Pd2CuTe2 (space group Cmcm), NM calculation by r2SCAN meta-GGA => density ρ 9.04 g/cm3, cohesion energy 3.53 eV/atom, density of states at the Fermi level 0.427 per eV per atom
RbGdTe4 (space group P4/nbm) by r2SCAN meta-GGA => average volume per atom 36.4 A^3/atom; vs expt.: volume = 35.29 Å³/atom (diffraction)
HfNiS2 (space group P3m1) by r2SCAN meta-GGA => formation enthalpy -1.32 eV/atom
IrPTe (space group P213) by DFT (PBE) => magnetization M 0.00 μB/atom
Fe2O3 (space group C2/c) by r2SCAN+U+rVV10 => magnetization M 0.00 μB/atom; vs expt.: Fe2O3 (γ): saturation moment per atom = 0.46 μB
anti-CdCl2-type cesium oxide (space group R-3m) by DFT (PBEsol) => magnetization M 0.00 μB/atom
Sn2Ba2NaAs4 (space group C2/m) by r2SCAN meta-GGA => magnetization M 0.00 μB/atom
PtPoO4 (space group P21/m) by r2SCAN+rVV10 => formation enthalpy -0.81 eV/atom